DFT results

Crystal  Space group  System  Method  Remark  Result  measured
Na3LiMn8O16  Pm  -  PBE+U  -  volume per atom 10.5 Å^3/atom  -
Bi2InSbTe6  -  sheet, +1% biaxial strain in its plane  rSCAN  doubtful  electron affinity χ 4.64 eV  -
CdHgSSe  P3m1  uniaxial strain ∥ [0001]: +0.8%  MACE-MPA-0 (machine-learned potential)  without LO-TO splitting  highest optical phonon frequency at Γ 234 1/cm  -
Ta3Si3C5  Cm  -  DFT (PBE)  -  density of states within about 0.4 eV of the Fermi energy 0.184 states/eV per atom  -
HfN (hafnium mononitride)  F-43m  -  PET-OMAD-S (machine-learned potential)  -  Debye temperature from elastic constants 355.4 K  HfN (Fm-3m): Debye temperature 421 K (calorimetric)
Sb2Te3 (antimony tritelluride)  -  two-dimensional structure, uniaxial strain εxx = +0.8%, x ∥ shortest lattice vector  WC  -  calculated energy gap 0.60 eV  -
CuAu-I ordered InGaAs2  P-4m2  -  PBE+D3  doubtful: the k-mesh, or the interpolation on it, may be too coarse  Hill-averaged shear modulus GH 30.17 GPa; VRH Young's modulus 77.03 GPa; single-crystal elastic constant C11 101.5 GPa; single-crystal elastic constant C12 26.33 GPa; Hill-averaged Poisson ratio 0.276; Vickers hardness (empirical model) 4.556 GPa  -
SnSi3C2Ge2  Pmm2  +2.4% biaxial strain in the (001) plane  MACE-MPA-0 (machine-learned potential)  doubtful: it relaxed to a cell whose proportions differ from the given one's by over 8%  volume per atom 17.0 Å^3/atom  -
CuZn4O5  R3m  -  DFT (PBE)  -  density of states within about 0.2 eV of the Fermi energy 0.331 states/eV per atom; spin polarisation near the Fermi level -37.76 %; largest local magnetic moment (spin contribution) 0.296 μB  -
Ga5P3As2  R3m  biaxially strained by -1.2% in the (0001) plane  PW91  -  calculated energy gap 1.05 eV  unstrained GaAs0.4P0.6 (alloy, F-43m): band gap 2.1 eV (300 K)
Pb6SSe5  Cm  -  revTPSS  doubtful: it includes the strain energy of another functional's geometry  formation energy from the elements -0.43 eV atom⁻¹  -
Cu2GaScO4  P-3m1  -  MACE-MPA-0 (machine-learned potential)  -  Hill-averaged shear modulus GH 45.51 GPa; VRH Young's modulus 122.3 GPa; single-crystal elastic constant C11 184.9 GPa; single-crystal elastic constant C12 76.52 GPa; single-crystal elastic constant C13 89.39 GPa; single-crystal elastic constant C33 347.1 GPa  -